r2SCAN+D3(BJ) gives triclinic ordered NbPtS2Te1.5Se0.5 (P1, no. 1) a volume of 22.3 Å^3/atom. PET-OMAD-S (machine-learned potential) gives gallium replacing tin in trigonal TaSn2S4Se2 (P-3m1, no. 164) (1 in 8) (remark: doubtful: it includes the strain energy of another functional's geometry) a substitutional energy of 0.19 eV. hybrid DFT (HSE06) gives cobalt replacing nickel in cubic NiAl7 (Fm-3m, no. 225) (1 in 4) (remark: doubtful) a DOS within ~0.4 eV of E_F of 0.367 states/eV per atom. HSEsol predicts that the (110) tetragonal Al2CO surface (I-42d, no. 122) (9.4 Å film) has an electron affinity (EA) of 3.44 eV. rMS-RPBEl gives the (001) tetragonal ZrNiSi surface (I4/mmm, no. 139) (12.9 Å film) a surface energy of 1.77 J/m2. r2SCAN+rVV10 predicts that monoclinic AsP5 (Cm, no. 8) has an electron band mass of 0.27 mₑ. DFT (r2SCAN) gives Ti3Pd5 (P4/mmm) a DOS within ~0.4 eV of E_F of 0.698 states/eV per atom. r2SCAN+SOC predicts that a neutral Pt vacancy (site 1 of 5) in Pt5Ag7 (Pm) (36-atom cell, Ag-rich) (remark: doubtful: it includes the strain energy of another functional's geometry) has an E_form of 1.39 eV. hybrid DFT (HSE06) predicts that the (010) monoclinic Au2Ag7Ga2 surface (C2/m, no. 12) (12.0 Å film) (remark: doubtful: it includes the strain energy of another functional's geometry) has a surface energy of 1.05 J/m2. DFT (r2SCAN) predicts that tetragonal Zr5ScFe4Cu2 (I4/mmm, no. 139) has a ΔH_f of -0.04 eV/atom. DFT (r2SCAN) predicts that triclinic In5Ga2P7 (P1, no. 1) has a lattice parameter along the a axis of 4.076 Å, a b lattice parameter of 7.055 Å and a unit-cell parameter c of 12.29 Å. hybrid DFT (HSE06) predicts that nickel replacing rhodium in cubic HfZrMoRh (F-43m, no. 216) (1 in 8) has a DOS within ~0.4 eV of E_F of 0.505 states/eV per atom. BEEF-vdW gives the (100) orthorhombic Zn3STe2 surface (Imm2, no. 44) (12.4 Å film) (remark: doubtful: it includes the strain energy of another functional's geometry) a surface energy of 0.28 J/m2. PBEsol+DMFT gives rhombohedral V2CAs2 (R-3m, no. 166) a largest persistent d-electron local moment in the paramagnet of 0.145 Bohr magnetons, a largest instantaneous d-electron local moment of 1.778 Bohr magnetons and a ratio of the quasiparticle effective mass to the band mass of 1.152. DFT (r2SCAN) gives cobalt replacing gold in tetragonal Nb3Au2 (I4/mmm, no. 139) (1 in 10) a DOS within ~0.4 eV of E_F of 0.690 states/eV per atom. r2SCAN+D3(BJ) gives monoclinic TaMoN (Cm, no. 8) a volume of 12.5 Å^3/atom. Measurements on TaMoN (P4/nmm) find a volume of 12.34 Å³/atom (diffraction).